[PBEsol+SOC] intermetallic CrIr3 (P2/m, No. 10) (remark: not the ground state): calculated bandgap = 0.00 eV
[r²SCAN+D3(BJ)-ATM] TiCu3 (Pmmn), -1% uniaxial strain along [010]: density of electronic states g(E) within roughly 0.2 eV on either side of the Fermi level = 0.615 states/eV per atom, energy relative to the unstrained structure = 0.538 meV per atom, uniaxial tensile stress (negative in compression) = -1.453 GPa
[HSE06+D3(BJ)] SiTe (Cmc21): V/N = 26.5 Å³/atom
[LDA] intermetallic MnZnSn (P4/nmm, No. 129) (remark: not the ground state): density of electronic states g(E) within roughly 0.2 eV on either side of the Fermi level = 0.798 states/eV per atom, spin polarization ratio near the Fermi energy = -29.97 %, maximum local spin moment = 2.563 μ_B
[optB88-vdW] K4H4TeSSe2 (Cm, No. 8): me* = 0.36 m_e
[EAM (force field)] FeNi3Al4 (P4/mmm), +2.4% biaxial strain in the (100) plane: V/N = 13.6 Å³/atom
[MACE-MPA-0 (machine-learned potential)] intermetallic PdNi2Ga (P4/mmm, No. 123), on the lattice of PdNi2Al (remark: without LO-TO splitting): maximum zone-center phonon frequency (no LO-TO splitting) = 240 cm-1
[PET-OMat-S (machine-learned potential)] ordered Cs1.5Li0.5Mo0.5W0.5O4 (P3m1, No. 156): V/N = 22.1 Å³/atom
[r²SCAN] Al2In5P4As3 (R3m, No. 160): lowest zone-centre optic mode frequency (negative when imaginary) = 30.39 cm-1
[HISS+SOC] Hg5CdS2Se4 (P1, No. 1): V/N = 27.3 Å³/atom
[HSE06] intermetallic Ni2CuAl3 (P-3m1, No. 164), on the lattice of Pd2CuAl3: density of electronic states g(E) within roughly 0.2 eV on either side of the Fermi level = 0.215 states/eV per atom
[HSE06] gallium antimonide GaSb, at 1 GPa: calculated bandgap = 0.84 eV [measured: GaSb (zincblende, F-43m) at ambient pressure: band gap 0.81 eV (4 K)]